Calculated properties

Formula & Symmetry & System & experimental value & Functional & Formation energy [eV per atom] \\
\hline
Pd2Ni2Ac3La & Pmm2, No. 25 & - & - & r2SCAN meta-GGA & -0.5 \\
Ni2La2I & P63/mmc, No. 194 & - & - & DFT (PBEsol) & -0.7 \\
Cu2ZrLi & Fm-3m, No. 225 & - & - & r2SCAN meta-GGA & 0.0 \\
KSi4Se10H3 & P-1, No. 2 & - & - & r2SCAN+rVV10 & -0.5 \\
Sm2ThAlC & P4/mmm & - & - & r2SCAN meta-GGA & -0.4 \\
Hg2BiF5 & P21/m, No. 11 & - & - & r2SCAN meta-GGA & -1.9 \\
TiGe2O6 & P-31m, No. 162 & - & - & r2SCAN+rVV10 & -2.3 \\
V2PbO6 & C2/m, No. 12 & - & V2PbO6 (Pnma): formation enthalpy -2.121 eV/atom (room-temperature solution calorimetry) & r2SCAN+rVV10 & -2.3 \\
Mg2Ge & P63/mmc, No. 194 & - & Mg2Ge (CaF2 type (C1), Fm-3m): formation enthalpy -115 kJ/mol (298 K) & DFT (PBEsol) & -0.1 \\
CoLaH5 & Immm, No. 71 & - & - & r2SCAN+rVV10 & -0.5 \\
TlI & Cmcm & - & formation enthalpy -124.2 kJ/mol (298 K) & rev-vdW-DF2 & -0.6 \\
Al6Sr4O11Te & Cm, No. 8 & - & - & r2SCAN meta-GGA & -3.1 \\
GaBeCo4Si2 & R-3m, No. 166 & - & - & r2SCAN meta-GGA & -0.4 \\
LuLa3O & Pm-3m, No. 221 & no spin & - & r2SCAN meta-GGA & -1.2 \\
Sc2CS & R-3m, No. 166 & - & - & r2SCAN meta-GGA & -1.6 \\
Ti3Nd2O9 & C2/c, No. 15 & - & - & r2SCAN meta-GGA & -3.5 \\
OsNaO3 & Cmcm, No. 63 & no spin & - & r2SCAN meta-GGA & -1.3 \\
Zn2CaO3 & Pmn21, No. 31 & - & - & HSE06 hybrid DFT & -2.0 \\
Au2SrNa & Fm-3m, No. 225 & - & - & DFT (PBEsol) & -0.5 \\
RbOH & P4/nmm, No. 129 & - & RbOH (P21/m): formation enthalpy -418 kJ/mol (298.15 K) & r2SCAN meta-GGA & -1.4 \\
BiTlNa2 & Fm-3m, No. 225 & - & - & r2SCAN meta-GGA & -0.4 \\
Li6CoCrO4F4 & P2/m & - & - & r2SCAN+U & -2.6 \\
WTaTlO6 & Imma, No. 74 & - & - & r2SCAN meta-GGA & -2.4 \\
PtTl2Cl6 & Fm-3m, No. 225 & - & - & r2SCAN+rVV10 & -1.0 \\